Computed values

1. yttrium scandium osmium carbide YSc₂OsC₄ (space group Immm, no. 71): BEEF-vdW total magnetic moment per atom 0.00 μB/atom
2. strontium gold oxide Sr₃Au₂O₆ (space group Amm2, no. 38): r2SCAN meta-GGA average volume per atom 16.6 Å³/atom
3. HfTi₃Sn₂ intermetallic (space group P6̄m2, no. 187): r2SCAN meta-GGA maximum magnetic moment on an individual atom 0.78 μB, saturation magnetisation μ_0M_s 0.00 T, Fermi-level spin polarization magnitude 0.0 %
4. CsNaO (space group P4/nmm): G₀W₀@r2SCAN (with r2SCAN's spin-orbit coupling added) theoretical smallest direct gap from G0W0 with spin-orbit coupling 4.14 eV, theoretical G₀W₀+SOC gap difference Eg(direct) − Eg(fundamental) 0.03 eV
5. lithium beryllium phosphide LiBeP (space group P4/nmm, no. 129), temperature: 600, doping: 20: scattering in proportion to the density of states in r2SCAN with spin-orbit coupling S (n-type, 10²⁰ cm⁻³, 600 K, τ ∝ 1/DOS) -120 μV/K, Seebeck coefficient at 600 K and a hole concentration of 10²⁰ cm⁻³ (scattering rate proportional to the DOS) 135 μV/K
6. lead gold chloride PbAu₂Cl₈ (space group I422, no. 97): a thermal average over PBEsol's bands (fitted to HSE06's, with spin-orbit coupling) m*h,cond (HSE06 bands) 3.921 m_0
7. NbBe intermetallic (space group Cmcm, no. 63): DFT (PBEsol) bulk resistivity at room temperature 29.1 micro-ohm cm
8. rubidium potassium lead oxide RbKPb₂O₃ (space group R32, no. 155): HSE06 hybrid DFT theoretical band gap 2.55 eV
9. Zn(SCN)₂ (space group Fdd2, no. 43): r2SCAN, of the electrons alone, at long wavelengths n 1.541, refractive index anisotropy (Δn) 0.244
10. BaCoGe2O6 (space group Pmmm): r2SCAN+U heat of formation -1.83 eV atom⁻¹
11. alpha-Sr2V2O7 (space group P-1): r2SCAN meta-GGA average volume per atom 14.5 Å³/atom [experiment: Sr2V2O7 (P41): volume = 14.50 Å³/atom (diffraction)]
12. CaSnO3 (space group R-3): r2SCAN meta-GGA DOS effective mass of electrons mde 0.39 m_0, m*e along the lightest axis 0.37 m_0, effective electron mass mn* in the direction of largest mass 0.46 m_0, CB to CB+1 separation ΔE at the CBM k-point 3.42 eV, density of states effective mass of holes mdh 16.57 m_0, minimum eigenvalue of the hole effective-mass tensor 3.42 m_0
13. CsHgScSe3 (space group Cmcm), gap: own, wavelength: 2000, thickness: 500: r2SCAN+rVV10 with independent particles and r2SCAN+rVV10's gap high-frequency dielectric constant ε∞ in the independent-particle approximation 7.15
14. MoO₃·H₂O (space group Cmc2₁, no. 36): r2SCAN+rVV10 wavenumber of the softest optical phonon 37 cm-1, highest zone-centre phonon wavenumber with the longitudinal-optical (LO) correction 3547 cm-1
15. Mg6COF6 (space group Fm-3m): GW (G₀W₀@r2SCAN) theoretical band gap 4.09 eV
16. scandium oxychloride (ScOCl) (space group Pmmn, no. 59): G₀W₀@r2SCAN, before the exciton theoretical QP gap Eg (G₀W₀, no e–h interaction) 7.33 eV
17. zinc selenocyanate (Zn(SeCN)₂) (space group I4̄, no. 82): r2SCAN+rVV10 heat of formation 0.12 eV atom⁻¹
18. Li₅Sc₆Zn₂Al₅ intermetallic (space group P4/mmm, no. 123): DFT (PBEsol) heat of formation -0.31 eV atom⁻¹
19. wollastonite-1A (calcium metasilicate): HSE06 hybrid DFT theoretical band gap 6.66 eV
20. SrCdBi₂ intermetallic (space group I4/mmm, no. 139): DFT (PBE) heat of formation -0.48 eV atom⁻¹
21. CdTi(BO₃)₂ (space group R3̄, no. 148), gap: G0W0: the Bethe-Salpeter equation (on r2SCAN's bands, from G0W0's gap) theoretical energy of the lowest optically active exciton (with Eg from G0W0) 4.32 eV
22. Li4AgH3 (space group P3m1): vdW-DF3-opt2 average volume per atom 10.1 Å³/atom
23. potassium cadmium phosphide KCdP (space group Pnma, no. 62): HSE06+D3 theoretical minimum direct band gap 1.30 eV, crystal density 4.50 g cm⁻³
24. LiB₆C (space group Amm2, no. 38): r2SCAN meta-GGA heat of formation -0.20 eV atom⁻¹